Simulation summary

Formula  Symmetry  System  Functional  Remark  Result  experimental value
hexagonal CsScS2  #194  -  r2SCAN  -  bulk modulus B0 50 GPa  -
orthorhombic Ba3SSe2  #71  +1.5% shear strain between [001] and [100]  vdW-DF-C09  doubtful  conduction-band effective mass 0.39 m0  -
orthorhombic Nb3GaN  #63  -0.8% biaxial strain in the (001) plane  r²SCAN+SOC  -  density of electronic states g(E) within roughly 0.2 eV on either side of the Fermi level 0.468 states/eV per atom  -
orthorhombic Pd7PbSb2  #69  -  r2SCAN  -  mass density 10.83 g/cm³; mean nearest-neighbor separation 2.704 angstrom; cell length a 5.737 angstrom; b 5.739 angstrom; c 22.27 angstrom; ⟨d⟩ from the Sb site to its 8 NNs 2.674 angstrom  -
monoclinic Hf2WCo3AlGe2  #6  on the lattice of Ti2WCo3AlGe2  PBEsol  -  mean nearest-neighbor separation 2.425 angstrom; ⟨d⟩ from the Hf site to its 15 NNs 2.860 angstrom  -
monoclinic CsTiSe2  #15  -2% biaxial strain in the (100) plane  r2SCAN  -  cell volume per atom 35.2 Å³ per atom  -
monoclinic ScOI  #12  -3% biaxial strain in the (100) plane, other dimensions held  r²SCAN+D3(BJ)  doubtful: two programs disagree under rVV10  strain energy 22.19 meV/atom  -
tetragonal ScMnGa  #129  -  r2SCAN  -  magnetization M 1.13 μB/atom  -
monoclinic SbSe2  #12  +1% biaxial strain in the (001) plane  HSE06+D3  -  calculated minimum vertical band gap 1.320 eV; strain energy 1.451 meV/atom; average in-plane stress (tensile positive) 0.876 GPa  -
rhombohedral PbSnO3  #148  on the lattice of CaSnO3  HSE12s  -  calculated band gap Eg 3.04 eV  unstrained PbSnO3 (Fd-3m): band gap 2.8 eV (powder, UV-vis diffuse reflectance)
monoclinic NaHg2InS4  #8  -  r2SCAN  -  cell volume per atom 26.4 Å³ per atom  -
ZnAl2O4 spinel  Fd-3m  +1% uniaxial strain along [110]  HSE06  -  cell volume per atom 9.5 Å³ per atom  unstrained ZnAl2O4 (Fd-3m): volume 9.44 Å³/atom (diffraction)